DFT results

## rhombohedral ordered In0.75Al0.25P (#160)
PBEsol results
theoretical widest gap near the Fermi level: 1.006 eV
theoretical gap between filled and empty levels: 1.006 eV
experiment: In0.75Al0.25P (alloy, P63mc): band gap = 2.05 eV (nanostructure, 300 K, cathodoluminescence)

## 4H-SiC, neutral C(i), supercell of 32 atoms
HSE06 results
theoretical widest gap near the Fermi level: 1.486 eV
theoretical gap between filled and empty levels: 0.000 eV
net spin moment of the cell: 0.000 μB
largest spin moment on one atom: 0.000 μB
experiment: undoped SiC (4H, P63mc): band gap = 3.26 eV (below 5 K)